At the r2SCAN+rVV10 with HSE06 band edges level, orthorhombic GeSe(100) on rhombohedral KErS$_2$(10-14) (remark: 4f levels left out) shows a valence offset (film less substrate) of 0.895 eV and a conduction offset (film less substrate) of -0.972 eV.
According to r2SCAN+rVV10, the orthorhombic CaAg(010)/rhombohedral AlF$_3$(0001) interface (remark: this method failed a lab check: work of separation) has a work of separation of 1.29 J/m².
At the r2SCAN+rVV10 with HSE06 band edges level, the Cu(111)/CaWO$_4$(112) interface shows an electron barrier of 1.28 eV.
According to r2SCAN with HSE06 band edges, a-HfO$_2$ covered by Ir$_3$Si (remark: a learned potential made the glass; doubtful) has a hole barrier of 3.24 eV.
According to r2SCAN+rVV10, the Ni(111)/HfGeO$_4$(001) interface (remark: this method failed a lab check: a work of adhesion's change between two substrates) has a work of separation of 1.27 J/m², a work of adhesion (at most twice the metal's surface energy) of 1.27 J/m² and a contact angle of 119 degrees.
According to r2SCAN+rVV10, the hexagonal TaB$_2$(10-12)/orthorhombic Sr$_3$As$_4$(010) interface has a shortest distance across of 2.47 Å and an interface dipole of 1.01 eV.
At the r2SCAN+rVV10 level, a stack of two NbPdTe$_5$ monolayers (remark: this method failed a lab check: work of separation) shows a work of separation of 0.328 J/m².
At the r2SCAN+rVV10 level, Pm-3m HfIr3(100) on Cmcm Sr3Sn2O7(100) (remark: this method failed a lab check: work of separation) shows a work of separation of 2.35 J/m².
According to r²SCAN, YCuAl (P-62m) has a formation energy of -0.5 eV per atom.
At the r2SCAN+rVV10 level, F-43m GaAs(110) on Fm-3m CdF2(110) shows a work of separation of 1.25 J/m², a shortest distance across of 1.93 Å and an interface dipole of 0.926 eV.
At the HSE06 with spin–orbit coupling level, the junction between In$_x$Ga$_{1-x}$P (x = 0.5) and In$_{0.0625}$Al$_{0.6875}$Ga$_{0.25}$P, (001) orientation, at the in-plane lattice constant of GaAs shows an electron barrier from the first layer into the second of -0.295 eV, a hole barrier from the first layer into the second of 0.238 eV, a calculated first layer's gap of 1.94 eV and a calculated second layer's gap of 1.88 eV.
According to r2SCAN+rVV10, the hexagonal Mg(10-10)/orthorhombic Si$_2$N$_2$O(110) interface (remark: this method failed a lab check: work of separation) has a work of separation of 1.79 J/m².
At the r2SCAN+rVV10 level, the hexagonal KSnAs(10-10)/cubic BaSnO$_3$(100) interface shows a work of separation of 1.15 J/m², a shortest distance across of 2.35 Å and an interface dipole of -0.923 eV.
At the r2SCAN+rVV10 level, the body-centered tetragonal In(110)/CsCl-type ThTe(111) interface, coincidence cell 3 shows a work of separation of 1.98 J/m², a shortest distance across of 3.23 Å and a contact potential of 1.32 eV.
At the r2SCAN+rVV10 level, R-3m PdCoO2(01-12) on Im-3m Mo(110) shows a work of separation of 3.69 J/m², a shortest distance across of 1.99 Å and a contact potential of 0.328 eV.
At the r2SCAN with HSE06 band edges level, ScSi in contact with InAlP$_2$(001) (remark: this method failed a lab check: a barrier's change between two contacts on one III–V crystal; this method failed a lab check: a barrier's change between two nitrides or other such compounds on Si or Ge) shows an electron barrier of 0.871 eV and a hole barrier of 1.36 eV.
According to r²SCAN, a-SiO$_2$ covered by Mn$_3$Cd (remark: a learned potential made the glass) has an effective work function of 3.84 eV, a work function of the parted electrode of 3.94 eV and a unrelaxed work of separation of 0.428 J/m².
At the r2SCAN+rVV10 level, the rhombohedral Bi(01-12)/cubic RuSi(100) interface shows a shortest distance across of 2.79 Å and an interface dipole of -0.536 eV.
At the r2SCAN+rVV10 with HSE06 band edges level, P63mc CdS(11-20) on I-42d ZnCN2(110) shows a valence offset (film less substrate) of 0.634 eV and a conduction offset (film less substrate) of -2.09 eV.
At the r²SCAN level, cementite (triiron carbide) (Pnma) shows a volume of 10 Å³ per atom. As measured, it has a volume of 9.69 Å³/atom (240 K, diffraction).
At the r2SCAN+rVV10 with HSE06 band edges level, cubic LaAlO$_3$(110) on cubic GaSb(110) shows a valence offset (film less substrate) of -3.71 eV and a conduction offset (film less substrate) of 0.543 eV.
At the r2SCAN+rVV10 level, the cubic ScSe(100)/rhombohedral CsICl$_2$(11-20) interface (remark: this method failed a lab check: work of separation) shows a work of separation of 2.10 J/m².
According to r²SCAN, Sc$_2$CrC$_3$ (Pbam) has a bulk modulus of 178 GPa.
According to HSE06 with spin–orbit coupling, the junction between GaAs and AlAs, (001) orientation, at the in-plane lattice constant of AlAs has an electron barrier from the first layer into the second of 0.118 eV, a hole barrier from the first layer into the second of 0.603 eV, a calculated first layer's gap of 1.27 eV and a calculated second layer's gap of 1.99 eV. Experiment gives the interface of AlAs with GaAs a valence band offset of 0.535 eV (GaAs's edge is the higher, (001) face). Experiment gives the interface of GaAs with AlAs a conduction band offset of 0.29 eV (AlAs's edge is the higher, 300 K).